Simulation summary

formula & symmetry & case & functional & average volume per atom [A^3/atom] & experimental value \\
\hline
Ag$_{3}$Cs$_{5}$ & P3m1, trigonal & - & PBE & 69.2 & - \\
vacancy-ordered double perovskite cesium tellurium chloride & - & -0.5% [110] uniaxial strain & PET-MAD-S 1.6 (machine-learned potential) & 32.5 & unstrained Cs2TeCl6 (Fm-3m): volume 31.69 Å³/atom (diffraction) \\
FeMn$_{2}$PtZn$_{4}$ & Pmmm, orthorhombic & +2% [100] uniaxial strain & PET-OMat-S (machine-learned potential) & 13.9 & - \\
AgAlCs$_{2}$F$_{6}$ & Fm$\bar{3}$m, cubic & - & PBEsol & 16.1 & - \\
ordered Ta$_{0.5}$Nb$_{0.5}$N & C2/m, monoclinic & -0.8% [100] uniaxial strain & PBE & 10.8 & - \\
Pb$_{2}$ZrTiO$_{6}$ (PZT 50/50) & Fm$\bar{3}$m, cubic & - & SevenNet-0 (machine-learned potential) & 13.7 & - \\
Co$_{2}$PdRu$_{2}$Si$_{10}$ & R3m, rhombohedral & - & PBEsol & 14.0 & - \\
ordered ZnSe$_{0.5}$Te$_{0.5}$ & P$\bar{6}$m2, hexagonal & - & PBEsol & 20.7 & - \\
Al$_{3}$C$_{6}$Hf$_{4}$ & P6$_{3}$/mmc, hexagonal & - & r²SCAN & 11.9 & - \\
LiNbO$_{3}$ (lithium niobate) & R$\bar{3}$, rhombohedral & 57% unlike-species pairs, R3 ordering & SevenNet-0 (machine-learned potential) & 15.1 & LiNbO3 (R3c): volume 10.62 Å³/atom (293 K, diffraction) \\
O$_{9}$Sc$_{3}$SiV & P6$_{3}$, hexagonal & - & PBE+U & 11.2 & - \\
Ge2As2Te5 & P-3m1 & at 1.5 GPa & LDA & 25.1 & - \\
AsLi$_{2}$Mn$_{2}$P & P4mm, tetragonal & - & MACE-MPA-0 (machine-learned potential) & 14.4 & - \\
BiLiO$_{6}$Ti$_{2}$ & R3, rhombohedral & -1% (0001) biaxial strain & r²SCAN & 11.3 & - \\
Mg4Sb2O & I4/mmm & - & PBEsol & 19.1 & - \\
Mg$_{4}$MnS$_{5}$ & P3m1, trigonal & - & SevenNet-l3i5 (machine-learned potential) & 22.8 & - \\